K3Ag3As2 in R-3m was studied in DFT (PBEsol), where its lowest q = 0 optical phonon frequency ν_opt (minus sign if imaginary) equals 65.06 1/cm. TaRh2 in Cmcm, #63 (-3.6% biaxial strain in the (010) plane) was studied in DFT-LDA, where its density of states within about 0.2 eV of the Fermi energy equals 0.679 states/eV per atom, its strain-induced change in total energy equals 51.63 meV atom⁻¹ and its mean in-plane stress σ_∥ (positive = tensile) equals -16.12 GPa. gamma2′-AuCd was studied in DFT (PBEsol), where its formation energy per atom equals -0.19 eV per atom. In the lab, AuCd (phase not stated) shows a formation enthalpy of -9.28 kcal/mol (298.15 K). HgCdZn6Se8 in P-42m, #111 was studied in LMBJ, where its CBM effective mass equals 0.18 m_0. Within DFT-LDA, InGeSb in P213 (on the lattice of AuGeSb) is found to have a calculated electronic band gap of 0.00 eV. Within r2SCAN+D3(BJ), ZrTiPtS6 in P3m1, #156 (remark: without LO-TO splitting) is found to have a highest-frequency Γ mode without LO–TO splitting of 375 1/cm. Within MACE-MPA-0 (machine-learned potential), ZnTl2SnP4 in I-42m, #121 is found to have a Hill-averaged shear modulus G_H of 20.93 GPa, an isotropic Young's modulus in the Voigt–Reuss–Hill (VRH) scheme of 56.49 GPa, an elastic tensor component C11 of 82.52 GPa, an elastic tensor component C12 of 53.17 GPa, an elastic tensor component C13 of 54.06 GPa and an elastic tensor component C33 of 76.27 GPa. Within DFT (PBEsol), SrZrSi2O7 in C2, #5 is found to have a volume per atom of 12.9 Å^3/atom. Experiment gives SrZrSi2O7 (P21/c) a volume of 13.28 Å³/atom (295 K, diffraction). ordered AlAs0.8Sb0.2 in I-4m2, #119 was studied in DFT-LDA, where its calculated electronic band gap equals 1.03 eV. Rb2CaThSe4 in P2/m, #10 was studied in DFT (PBEsol), where its volume per atom equals 31.5 Å^3/atom. Within DFT-LDA, Ti2Sn in P63/mmc, #194 (+1.5% biaxial strain in the (0001) plane) is found to have a volume per atom of 17.5 Å^3/atom. Experiment gives unstrained Ti2Sn (P63/mmc) a volume of 17.81 Å³/atom (diffraction). Within HISS, Ca3LaFe4C4 in I4mm (-0.5% biaxial strain in the (100) plane) is found to have a volume per atom of 16.2 Å^3/atom. Within MACE-MPA-0+D3(BJ) (machine-learned potential), MgSc2Se4 in I-42m is found to have a lowest q = 0 optical phonon frequency ν_opt (minus sign if imaginary) of 75.17 1/cm. Within PET-OMat-S (machine-learned potential), Ti4NiAu in P4/mmm, #123 is found to have a volume per atom of 15.9 Å^3/atom. Ga2Te5 in C2/m, #12 was studied in r2SCAN+D3(BJ), where its unit-cell edge length a equals 13.37 Å, its lattice constant b equals 4.176 Å, its lattice parameter c equals 9.951 Å, its calculated density equals 5.753 g/cm3, its ⟨d_NN⟩ equals 2.663 Å and its angle between the a and c axes of the conventional cell equals 126.1 degrees. Experiment gives Ga2Te5 (tetragonal, I4/m) a density of 5.85 g/cm³. Within PET-MAD-S 1.6+D3(BJ) (machine-learned potential), Fr4CuBr3 in Cmmm, #65 (remark: doubtful: it relaxed to a cell whose proportions differ from the given one's by over 8%) is found to have a volume per atom of 47.6 Å^3/atom. Within LAK, Al3Ga5P3As4Sb in Pm (remark: doubtful: it includes the strain energy of another functional's geometry) is found to have a formation energy per atom of -0.49 eV per atom. Within HSE06 hybrid DFT, Mg3CdZr4Zn4 in I4mm, #107 is found to have a formation energy per atom of -0.13 eV per atom. Au5SiP in P4/mmm was studied in PET-OMat-S (machine-learned potential), where its formation energy per atom equals 0.18 eV per atom. Ga2AlNAs2 in P3m1, #156 was studied in HSE06 hybrid DFT, where its volume per atom equals 18.9 Å^3/atom. Fe5Sn in Cmmm, #65 (on the lattice of Fe5Ge) was studied in r2SCAN meta-GGA (remark: without LO-TO splitting), where its highest-frequency Γ mode without LO–TO splitting equals 350 1/cm. Within r2SCAN meta-GGA, SrSF in C2/m (remark: without LO-TO splitting) is found to have a highest-frequency Γ mode without LO–TO splitting of 507 1/cm. Within rigid-ion Morse (force field), Mg2ZnO3 in P-6m2 (+2% biaxial strain in the (0001) plane) is found to have a strain-induced change in total energy of 6.867 meV atom⁻¹ and a mean in-plane stress σ_∥ (positive = tensile) of 4.686 GPa. cotunnite-type SnCl2 in Pnma, #62 was studied in DFT-LDA (remark: without LO-TO splitting), where its highest-frequency Γ mode without LO–TO splitting equals 241 1/cm. TiInSb in P4/nmm, #129 was studied in HSE06 hybrid DFT, where its calculated electronic band gap equals 0.00 eV. Within DFT (PBEsol), FeRuSi8 in Cmmm, #65 is found to have a Θ_D (elastic) of 551.5 K. CdPbSnS3 in Pmn21 was studied in PET-MAD-S 1.6 (machine-learned potential), where its volume per atom equals 24.3 Å^3/atom. Within PET-MAD-S 1.6 (machine-learned potential), AuPO4 in I-4, #82 is found to have an elastic tensor component C44 of 36.08 GPa, a Poisson's ratio (Hill) of 0.208, a longitudinal sound speed in the polycrystalline material of 4.513 km/s, a shear sound speed (polycrystalline) of 2.739 km/s and a Θ_D (elastic) of 389.6 K. ordered InSe0.5S0.5 in R3m, #160 was studied in DFT (PBEsol) (remark: without LO-TO splitting), where its highest-frequency Γ mode without LO–TO splitting equals 197 1/cm. Within r2SCAN+rVV10, Tl3SeCl in C2/m is found to have a lowest q = 0 optical phonon frequency ν_opt (minus sign if imaginary) of 17.69 1/cm. InAl2N3 in P3m1, #156 (+2% uniaxial strain along [0001]) was studied in PET-OMat-S (machine-learned potential), where its volume per atom equals 12.5 Å^3/atom. CdAlSiN3 in P21, #4 (+3% biaxial strain in the (100) plane, other dimensions held) was studied in HSE06+BSE, where its n(589 nm) with excitonic effects equals 2.344.